According to DFT (PBE), Co (Fm3̄m, cubic) has a density of states within about 0.2 eV of the Fermi level of 1.145 states/eV per atom, a mean Fermi velocity of 3.824 10⁵ m/s, a spin polarisation near the Fermi level of -73.89 %, a shear modulus (Hill average) of 99.79 GPa, a Young's modulus (Hill average) of 260.8 GPa and an elastic constant C11 of 301.0 GPa. When it is measured, the Young's modulus is 199.7 GPa (β (fcc), 298 K) and the C11 is 225 GPa (298 K). When Co (P63/mmc) is measured, the shear modulus is 75 GPa. According to rVV10, WSiC₂ (P3m1, trigonal) (applied [112̄0]–[11̄00] shear of +1.5%) has a density of states within about 0.2 eV of the Fermi level of 0.395 states/eV per atom. At the vdW-DF-C09 level, L11 CoPt (R3̄m, rhombohedral) shows a density of states within about 0.2 eV of the Fermi level of 1.084 states/eV per atom, a mean Fermi velocity of 3.849 10⁵ m/s, a spin polarisation near the Fermi level of -65.04 % and a largest spin moment on one atom of 1.821 μB. Experimentally, CoPt (CuAuI type, P4/mmm) has an ordered moment of 1.6 μB (for Co, atomically ordered). At the RPBE level, Ru₃Pt (Imm2, orthorhombic) (+0.75% (001) biaxial strain) shows a density of states within about 0.2 eV of the Fermi level of 1.134 states/eV per atom and a mean Fermi velocity of 3.767 10⁵ m/s. At the revPBE level, LaNiAl₃ (I4mm, tetragonal) shows a density of states within about 0.2 eV of the Fermi level of 0.557 states/eV per atom. According to DFT (PBE), LaHg₂ (P6/mmm, hexagonal) has a density of states within about 0.2 eV of the Fermi level of 0.661 states/eV per atom, a Drude plasma energy (mean over directions) of 5.069 eV, a Drude plasma energy (in the basal plane) of 4.349 eV, a Drude plasma energy (along c) of 6.265 eV, a resistivity times mean free path, ρλ (mean over directions) of 12.05 10⁻¹⁶ Ω m² and a resistivity times mean free path, ρλ (in the basal plane) of 16.76 10⁻¹⁶ Ω m². At the DFT (PBEsol) level, rock-salt InN (Fm-3m) (+1.5% biaxial strain in the (001) plane) (remark: doubtful) shows a density of states within about 0.2 eV of the Fermi level of 0.014 states/eV per atom. At the DFT (PBE) level, GeSb2SeTe3 (R3m) (+1.6% biaxial strain in the (0001) plane) (remark: doubtful) shows a density of states within about 0.2 eV of the Fermi level of 0.304 states/eV per atom. According to LAK, HfWN₂ (P3m1, trigonal) has a density of states within about 0.2 eV of the Fermi level of 0.214 states/eV per atom. At the PBE+D3(BJ) level, PbCdS₂ (P6̄m2, hexagonal) (remark: doubtful) shows a density of states within about 0.2 eV of the Fermi level of 0.216 states/eV per atom. According to revTPSS, TaNb₄N₅ (C2/m, monoclinic) (under an applied pressure of 15 GPa) has a density of states within about 0.2 eV of the Fermi level of 0.361 states/eV per atom. According to DFT (PBEsol), FeB-type TiSi (Pnma, orthorhombic) ([100] axis strained uniaxially by +1%) has a density of states within about 0.2 eV of the Fermi level of 0.322 states/eV per atom. At the DFT-LDA level, PtCo₃Sn₂Si₂ (Pm, monoclinic) (at the lattice parameters of PtCo₃Ge₂Si₂) shows a density of states within about 0.2 eV of the Fermi level of 0.471 states/eV per atom. At the r2SCAN meta-GGA level, La₂AgInSb₄ (P4̄m2, tetragonal) shows a density of states within about 0.2 eV of the Fermi level of 0.360 states/eV per atom. At the DFT (PBEsol) level, CoPtSi₄ (P4/mmm, tetragonal) shows a density of states within about 0.2 eV of the Fermi level of 0.216 states/eV per atom. At the LDA (VWN) level, Hf6CoBi2 (P-62m) (+3% biaxial strain in the (0001) plane) shows a density of states within about 0.2 eV of the Fermi level of 0.697 states/eV per atom. According to PBE+D3(BJ), AuGaS₂ (P4/nmm, tetragonal) (remark: doubtful) has a density of states within about 0.2 eV of the Fermi level of 0.243 states/eV per atom. According to r2SCAN+SOC, CsCl-type AlIr (at the lattice parameters of AlCu) (remark: doubtful) has a density of states within about 0.2 eV of the Fermi level of 0.201 states/eV per atom. According to WC, Sc3PbC (Pm-3m) (+1.5% biaxial strain in the (001) plane) has a density of states within about 0.2 eV of the Fermi level of 0.539 states/eV per atom. According to LDA (VWN), BaIr₂B₂ (I4/mmm, tetragonal) has a density of states within about 0.2 eV of the Fermi level of 0.257 states/eV per atom. According to RPBE, AlBAsSb (R3m, rhombohedral) (under an applied pressure of 1 GPa) has a density of states within about 0.2 eV of the Fermi level of 0.337 states/eV per atom. According to DFT (PBE), Fe3PbSn (R-3m) (+5.4% shear strain between [0001] and [1-100]) has a density of states within about 0.2 eV of the Fermi level of 0.588 states/eV per atom, a largest spin moment on one atom of 2.258 μB, an energy relative to the unstrained cell of 7.030 meV/atom and a shear stress of 2.344 GPa. At the WC level, D022 TaPd3 (I4/mmm) shows a density of states within about 0.2 eV of the Fermi level of 0.356 states/eV per atom and a mean Fermi velocity of 5.336 10⁵ m/s. At the r2SCAN+rVV10 level, ZrGa2-type TiAl₂ ([100] axis strained uniaxially by +1.2%) shows a density of states within about 0.2 eV of the Fermi level of 0.417 states/eV per atom. According to DFT (PBE), a sheet of IrO₂ has a density of states within about 0.2 eV of the Fermi level of 0.883 states/eV per atom and a mean in-plane Young's modulus of the sheet of 130.7 N/m. According to rev-vdW-DF2, HS (P6₃mc, hexagonal) has a density of states within about 0.2 eV of the Fermi level of 0.470 states/eV per atom, a mean Fermi velocity of 6.161 10⁵ m/s and an energy relative to the P41212 structure of 352.0 meV/atom. At the DFT (PBE) level, MnCo₃ (Pm3̄m, cubic) (at the lattice parameters of TiCo₃) shows a density of states within about 0.2 eV of the Fermi level of 1.620 states/eV per atom, a mean Fermi velocity of 2.390 10⁵ m/s, a spin polarisation near the Fermi level of -14.32 % and a largest spin moment on one atom of 2.663 μB. As measured, unstrained Co0.75Mn0.25 (alloy, Fm-3m) has an ordered moment of 0.6 μB (for Co, average moment). At the DFT (PBE) level, Hf₂W₃N₅ (P6̄m2, hexagonal) shows a density of states within about 0.2 eV of the Fermi level of 0.431 states/eV per atom. At the rSCAN level, WS3 (Pm-3m) shows a density of states within about 0.2 eV of the Fermi level of 0.624 states/eV per atom and a mean Fermi velocity of 5.428 10⁵ m/s. According to DFT (PBE), RbLaIrO₄ (I4mm, tetragonal) has a density of states within about 0.2 eV of the Fermi level of 0.595 states/eV per atom. According to PW91, Tl4C3 (R-3m) has a density of states within about 0.2 eV of the Fermi level of 0.172 states/eV per atom. At the r2SCAN meta-GGA level, MoRe (Cmm2, orthorhombic) (under an applied pressure of 9 GPa) shows a density of states within about 0.2 eV of the Fermi level of 0.817 states/eV per atom.